At the LAK level, Sr3AsBr3 in Pm-3m shows an enthalpy of formation of -2.17 eV per atom. According to MACE-MPA-0 (machine-learned potential), a 2D sheet of TiSnS4 in P2/m (layer number N = 1) (remark: doubtful: it includes the strain energy of another functional's geometry) has an enthalpy of formation of -0.76 eV per atom. According to PET-OMat-S (machine-learned potential), TaMoN2 in P-6 has an enthalpy of formation of -0.81 eV per atom. According to PBE+D3(BJ), tetragonal FeTe has an enthalpy of formation of -0.06 eV per atom. According to PET-OMat-S (machine-learned potential), spinel CuRh2S4 in Fd-3m has an enthalpy of formation of -0.46 eV per atom. At the PET-OMat-S (machine-learned potential) level, Mg3SnPb2S3Se3 in Cm shows an enthalpy of formation of -0.87 eV per atom. At the GGA-PBEsol level, Zn4CdS4Se in Cm shows an enthalpy of formation of -0.74 eV per atom. Measurements on MgTe (P63mc) find a formation enthalpy of -208 kJ/mol (powder, tabulated experimental enthalpy). At the WC level, wurtzite MgTe (remark: doubtful: it includes the strain energy of another functional's geometry) shows an enthalpy of formation of -0.83 eV per atom. At the PET-OMat-S (machine-learned potential) level, Pt4GeSi3 in Pm shows an enthalpy of formation of -0.61 eV per atom. At the PBE+D4 level, HgZnO2 in Cmmm (remark: doubtful: it includes the strain energy of another functional's geometry) shows an enthalpy of formation of -0.81 eV per atom. As measured, Li2S (Fm-3m) has a formation enthalpy of -441.4 kJ/mol (298.15 K). According to GGA-PBEsol, cubic Li2S (remark: doubtful: it includes the strain energy of another functional's geometry) has an enthalpy of formation of -1.36 eV per atom. At the rev-vdW-DF2 level, a 2D sheet of WSeS in C2/m (layer number N = 1) shows an enthalpy of formation of -0.70 eV per atom. According to r²SCAN, Hf3CoNiSi3 in Cmc21 has an enthalpy of formation of -0.86 eV per atom. According to MACE-MPA-0 (machine-learned potential), Cs3RbCl4 in Im-3m has an enthalpy of formation of -2.01 eV per atom. According to GGA-PBE, a sheet of Sn2GeTe6 has an enthalpy of formation of -0.01 eV per atom. At the GGA-PBEsol level, In2AlSb3 in Pm shows an enthalpy of formation of -0.08 eV per atom. When LaCl3 (P63/m) is measured, the formation enthalpy is -1072.2 kJ/mol (298 K). According to PET-OMat-S (machine-learned potential), hexagonal LaCl3 has an enthalpy of formation of -2.63 eV per atom. According to PBE+D3(BJ), SrCaMg4 in P63mc (remark: doubtful: it includes the strain energy of another functional's geometry) has an enthalpy of formation of -0.09 eV per atom. According to r²SCAN+D3(BJ)-ATM, Mg2Cd2HgSe5 in C2 has an enthalpy of formation of -0.93 eV per atom. According to MACE-MPA-0 (machine-learned potential), Sn3Ge3P8 in P-6 has an enthalpy of formation of 0.08 eV per atom. According to PET-OMAD-S (machine-learned potential), a sheet of 1T-TiSSe in P3m1 (1 layer) (remark: doubtful: it includes the strain energy of another functional's geometry) has an enthalpy of formation of -1.24 eV per atom. At the PET-OMAD-S (machine-learned potential) level, Hf4AuCu in C2/m shows an enthalpy of formation of -0.30 eV per atom. At the GGA-PBE level, LaYNb2O8 in C2 shows an enthalpy of formation of -3.14 eV per atom. As measured, TiO2 (phase not stated) has a formation enthalpy of -944 kJ/mol (298 K). According to SCAN, TiO2 in P3221 (remark: doubtful: it includes the strain energy of another functional's geometry) has an enthalpy of formation of -3.23 eV per atom.